DFT results

Within GGA-PBE, a neutral vacant oxygen site (site 5 of 5) in TaNbO₅ (space group Pm, No. 6) (supercell of 28 atoms) (remark: doubtful: the moment doesn't fit the electron count, so bands are partly filled on this k-mesh) is found to have a calculated largest gap near EF of 2.073 eV and a calculated occupied-unoccupied gap of 0.000 eV.
Iodine substituting for sulfur in Pb₃S₂Se (space group I4/mmm, No. 139) (1 out of 10) was studied in r²SCAN, where its calculated largest gap near EF equals 0.605 eV and its calculated occupied-unoccupied gap equals 0.000 eV.
A neutral P-on-Al antisite (next to 3 P and 1 Sb) in Al2PSb (space group R3m) (28-atom cell) was studied in HSE06@PBE, where its calculated largest gap near EF equals 0.979 eV and its calculated occupied-unoccupied gap equals 0.979 eV.
Within GGA-PBE, a neutral vacant arsenic site in B₆As (space group R3̄m, No. 166) (supercell of 28 atoms) is found to have a calculated largest gap near EF of 0.774 eV and a calculated occupied-unoccupied gap of 0.000 eV. In the lab, undoped B6As (R-3m) shows a band gap of 3.47 eV.
Cu₂InScO₄ (space group P2/m, No. 10) was studied in GGA-PBEsol, where its calculated largest gap near EF equals 1.404 eV and its calculated occupied-unoccupied gap equals 1.404 eV.
W₂Mo₂SSe₇ (space group P3m1, No. 156) was studied in LDA, where its calculated largest gap near EF equals 0.650 eV and its calculated occupied-unoccupied gap equals 0.650 eV.
Within HSE06@PBE, AlBAs₂ (space group R3m, No. 160) is found to have a calculated largest gap near EF of 1.063 eV and a calculated occupied-unoccupied gap of 1.063 eV.
A neutral B vacancy in GaB2Al3N6 (space group P31m) (36-atom cell) was studied in GGA-PBEsol (remark: doubtful), where its calculated largest gap near EF equals 2.715 eV and its calculated occupied-unoccupied gap equals 0.324 eV.
Within MS2, In₂Ga₃AlN₆ (space group P3m1, No. 156) is found to have a calculated largest gap near EF of 0.466 eV and a calculated occupied-unoccupied gap of 0.466 eV.
Aluminum substituting for magnesium in KMgAs (space group P4/nmm, No. 129) (1 out of 8) was studied in GGA-PBE, where its calculated largest gap near EF equals 0.942 eV and its calculated occupied-unoccupied gap equals 0.000 eV.
Within HSE06@PBE, Li₂NbBiO₆ (space group R3, No. 146) (remark: doubtful) is found to have a calculated largest gap near EF of 2.936 eV.
Phosphorus substituting for oxygen in rutile-type SiO₂ (1 out of 16) was studied in HSE06@PBE (remark: doubtful), where its calculated largest gap near EF equals 2.161 eV. Experiment gives undoped SiO2 (P42/mnm) an optical gap of 8.75 eV (single crystal, 290 K, optical absorption threshold).
Zn5SSe3Te (space group Imm2) was studied in GGA-PBEsol, where its calculated largest gap near EF equals 0.965 eV and its calculated occupied-unoccupied gap equals 0.965 eV.
Within HSE06@PBE, HfZrO₄ (space group Pc, No. 7) is found to have a calculated largest gap near EF of 5.759 eV and a calculated occupied-unoccupied gap of 5.759 eV.
CaCl2-type GeO₂ (space group Pnnm, No. 58) (at a (100) biaxial strain of -1%) was studied in HSE06@PBE, where its calculated largest gap near EF equals 3.550 eV and its calculated occupied-unoccupied gap equals 3.550 eV. Experiment gives unstrained GeO2 (rutile, P42/mnm) a band gap of 4.68 eV.
A neutral O vacancy (site 2 of 3) in Si2GeO6 (space group C2) (36-atom cell) was studied in r²SCAN, where its calculated largest gap near EF equals 4.769 eV and its calculated occupied-unoccupied gap equals 4.769 eV.